MS-B86bl predicts that Cd4MnPd5 (space group P4/mmm) (remark: not the ground state) has a density of electronic states g(E) within roughly 0.2 eV on either side of the Fermi level of 0.284 states/eV per atom, a spin polarisation near the Fermi level of -6.89 % and a maximum atom-resolved spin moment of 4.089 μ_B.
GGA-PBEsol gives CGaLuRu2 (space group Cmcm) a density of electronic states g(E) within roughly 0.2 eV on either side of the Fermi level of 0.467 states/eV per atom.
WC predicts that C2TiZr2 (space group Immm) has a density of electronic states g(E) within roughly 0.2 eV on either side of the Fermi level of 0.522 states/eV per atom.
MACE-MPA-0+D3(BJ) (machine-learned potential) predicts that SiH3Br (space group Cmc21) (remark: without LO-TO splitting) has a highest Γ-point phonon frequency of 2197 cm⁻¹.
r²SCAN gives AlCd4GaPd2 (space group P-6m2) (-2.4% biaxial strain in the (0001) plane) a lattice parameter a of 4.295 angstrom, a lattice parameter c of 8.979 angstrom, a theoretical density of 8.788 g/cm^3, an average distance from each atom to its closest neighbor of 2.664 angstrom, a shortest Pd–neighbor distance in the first coordination shell of 2.480 angstrom and a distance from Pd to its farthest first-shell neighbor of 2.955 angstrom.
r²SCAN gives LuPt2Al2 (space group P4/nmm) (-2% uniaxial strain along [110]) a ⟨ε_⊥⟩ of 0.625 %.
LDA (VWN) predicts that CdPb3Se4 (space group Amm2) has a calculated E_g of 0.32 eV.
MACE-MPA-0 (machine-learned potential) gives wurtzite cadmium telluride (+3% shear strain between [0001] and [11-20]) an elastic strain energy of 1.029 meV per atom and a tangential stress of 0.299 GPa.
M06-2X predicts that Rb2K2ZnP2 (space group R-3m) has a calculated E_g of 2.94 eV.
r²SCAN predicts that Pt6SiSr2 (space group C2/m) has a mean atomic volume of 18.6 Å^3/atom.
GGA-PBEsol predicts that AsGe2Mg2P3 (space group C2) (remark: without LO-TO splitting) has a highest Γ-point phonon frequency of 376 cm⁻¹.
Measurements on Ni (Fm-3m) find a volume of 10.94 Å³/atom (293 K, diffraction). MS-B86bl predicts that nickel (Ni) (space group R-3m) has a mean atomic volume of 10.6 Å^3/atom.